DFT results

According to PET-OMat-S (machine-learned potential), IInKP [R3m, No. 160] (remark: without LO-TO splitting) has a highest phonon wavenumber at q = 0 (without LO–TO splitting) of 256 cm^-1. According to PBEsol, AlN<sub>5</sub>Sc<sub>4</sub> [I4/m, No. 87] (remark: without LO-TO splitting) has a highest phonon wavenumber at q = 0 (without LO–TO splitting) of 593 cm^-1. According to SevenNet-l3i5 (machine-learned potential), Ge<sub>6</sub>Si<sub>5</sub>Sn [Cm, No. 8] (remark: without LO-TO splitting) has a highest phonon wavenumber at q = 0 (without LO–TO splitting) of 347 cm^-1. At the GFN1-xTB (tight binding) level, Co<sub>3</sub>PtSi<sub>4</sub> [R3, No. 146] (remark: without LO-TO splitting) shows a highest phonon wavenumber at q = 0 (without LO–TO splitting) of 391 cm^-1. According to SevenNet-l3i5 (machine-learned potential), cubic ClCsO<sub>4</sub> [F-43m, No. 216] ((111) plane strained biaxially by +1.2%) (remark: without LO-TO splitting) has a highest phonon wavenumber at q = 0 (without LO–TO splitting) of 1005 cm^-1. At the PBE level, w-BN [P6<sub>3</sub>mc, No. 186] (remark: without LO-TO splitting) shows a highest phonon wavenumber at q = 0 (without LO–TO splitting) of 1111 cm^-1. Measurements on BN (hexagonal, P63/mmc) find a highest zone-centre phonon of 1370 cm⁻¹ (Lorentz oscillator parameters from literature infrared data). According to PET-OMat-S (machine-learned potential), Cu<sub>3</sub>NbSSe<sub>3</sub> [R3m, No. 160] (remark: without LO-TO splitting) has a highest phonon wavenumber at q = 0 (without LO–TO splitting) of 400 cm^-1. At the r²SCAN+rVV10 level, NbSe<sub>2</sub> [R-3m, No. 166] (remark: without LO-TO splitting) shows a highest phonon wavenumber at q = 0 (without LO–TO splitting) of 309 cm^-1. According to SevenNet-0+D3(BJ) (machine-learned potential), Al2GeSiO7 [Cm] (remark: without LO-TO splitting) has a highest phonon wavenumber at q = 0 (without LO–TO splitting) of 1098 cm^-1. At the PET-MAD-S 1.6 (machine-learned potential) level, Mg4V2O9 [P-3c1] (remark: without LO-TO splitting) shows a highest phonon wavenumber at q = 0 (without LO–TO splitting) of 823 cm^-1. At the PET-OMat-S (machine-learned potential) level, As<sub>2</sub>Si<sub>4</sub>Ta<sub>3</sub> [C222, No. 21] (remark: without LO-TO splitting) shows a highest phonon wavenumber at q = 0 (without LO–TO splitting) of 384 cm^-1. According to PBE, B2 RuSc (-2.4% uniaxial deformation along [001]) (remark: without LO-TO splitting) has a highest phonon wavenumber at q = 0 (without LO–TO splitting) of 214 cm^-1. At the SevenNet-0 (machine-learned potential) level, HfO<sub>6</sub>Sn<sub>3</sub> [P4/mmm, No. 123] (remark: without LO-TO splitting) shows a highest phonon wavenumber at q = 0 (without LO–TO splitting) of 739 cm^-1. At the RPBE level, Br<sub>4</sub>MgZn [Cmmm, No. 65] (remark: without LO-TO splitting) shows a highest phonon wavenumber at q = 0 (without LO–TO splitting) of 302 cm^-1. According to LDA, Ge<sub>4</sub>SSe<sub>3</sub> [Pm, No. 6] (remark: without LO-TO splitting) has a highest phonon wavenumber at q = 0 (without LO–TO splitting) of 282 cm^-1. According to PBEsol, antifluorite Be<sub>2</sub>C (-1.5% uniaxial deformation along [110]) (remark: without LO-TO splitting) has a highest phonon wavenumber at q = 0 (without LO–TO splitting) of 731 cm^-1. At the PET-MAD-S 1.6+D3(BJ) (machine-learned potential) level, Ga<sub>3</sub>InS<sub>4</sub> [P3m1, No. 156] (lattice fixed to that of InGa<sub>3</sub>Se<sub>4</sub>) (remark: without LO-TO splitting) shows a highest phonon wavenumber at q = 0 (without LO–TO splitting) of 321 cm^-1. According to PBEsol, Ge3Si5 [Amm2] (+2% biaxial strain in the (100) plane, other dimensions held) (remark: without LO-TO splitting) has a highest phonon wavenumber at q = 0 (without LO–TO splitting) of 459 cm^-1. According to PBEsol, Al<sub>5</sub>GaN<sub>6</sub> [P31m, No. 157] (-3% uniaxial deformation along [0001]) (remark: without LO-TO splitting) has a highest phonon wavenumber at q = 0 (without LO–TO splitting) of 736 cm^-1. At the vdW-DF-C09 level, Au3AsSe4 [I-42m] (remark: without LO-TO splitting) shows a highest phonon wavenumber at q = 0 (without LO–TO splitting) of 197 cm^-1. According to PBEsol, GaInSe<sub>2</sub> [P4/mmm, No. 123] (remark: without LO-TO splitting) has a highest phonon wavenumber at q = 0 (without LO–TO splitting) of 157 cm^-1. At the SevenNet-l3i5 (machine-learned potential) level, Ag<sub>3</sub>Mn<sub>2</sub>Pd<sub>3</sub> [I4mm, No. 107] (remark: without LO-TO splitting) shows a highest phonon wavenumber at q = 0 (without LO–TO splitting) of 210 cm^-1. According to PET-OMAD-S (machine-learned potential), HfO<sub>8</sub>Si<sub>2</sub>Ti [Immm, No. 71] (remark: without LO-TO splitting) has a highest phonon wavenumber at q = 0 (without LO–TO splitting) of 862 cm^-1. At the PBE level, InN<sub>2</sub>Sc [P3m1, No. 156] (remark: without LO-TO splitting) shows a highest phonon wavenumber at q = 0 (without LO–TO splitting) of 548 cm^-1.